Computed values

At the HSE06 level, Fe3Co4Mn3 (space group P3m1) (with the lattice vectors of Fe3Co4Pd3) shows a total magnetic moment per atom of 2.88 μB/atom.
At the BEEF-vdW level, Zr4Ir4FeCoNi2Al4 (space group I-42m) ((001) plane strained biaxially by +4.5%) shows a total magnetic moment per atom of 0.09 μB/atom.
According to PBEsol, Co2Pt2Ni (space group Imm2) has a total magnetic moment per atom of 0.98 μB/atom.
According to r²SCAN+rVV10, Ti2RuNi2Pt5 (space group P4/mmm) has a total magnetic moment per atom of 0.28 μB/atom.
At the BEEF-vdW level, BaCoSeSO8 (space group Cm) (up-up-down spin configuration) shows a total magnetic moment per atom of 0.08 μB/atom.
At the LDA level, AgTmSe2 (space group R-3m) shows a total magnetic moment per atom of 0.42 μB/atom.
According to r2SCAN, uranous-uranic oxide (space group P-31m) (applied [1-100]–[11-20] shear of +5.4%) has a total magnetic moment per atom of 0.18 μB/atom.
According to HSE06, Mn4FeRu3Ni4Ga4 (space group P-43m) (uniaxially strained by -0.75% along [111]) has a total magnetic moment per atom of 1.29 μB/atom.
At the r2SCAN level, Co2Ag2Cu3 (space group R3m) (at 6 GPa) shows a total magnetic moment per atom of 0.52 μB/atom.
According to PBEsol, PtCo3B2 (space group Fmm2) has a total magnetic moment per atom of 0.47 μB/atom.
At the r²SCAN+rVV10 level, Zr3VSe8 (space group R-3m) shows a total magnetic moment per atom of 0.09 μB/atom.
At the PBEsol level, CrAu5 (space group C2/m) (uniaxially strained by +2% along [001]) shows a total magnetic moment per atom of 0.00 μB/atom.
At the HSE06 level, Ba2LaRuO6 (space group R-3) (+1.6% uniaxial deformation along [1-100], cell otherwise fixed) shows a total magnetic moment per atom of 0.30 μB/atom.
At the r2SCAN level, UPSe (space group P4/nmm) shows a total magnetic moment per atom of 0.83 μB/atom. When UPSe (I4/mmm) is measured, the saturation moment per atom is 0.3433 μB (5 K, spontaneous moment from easy-axis magnetisation).
At the PBEsol level, NbCo3Ge2 (space group P63/mmc) shows a total magnetic moment per atom of 0.03 μB/atom.
According to r2SCAN, Fe4CoPd3B4 (space group Amm2) has a total magnetic moment per atom of 0.97 μB/atom.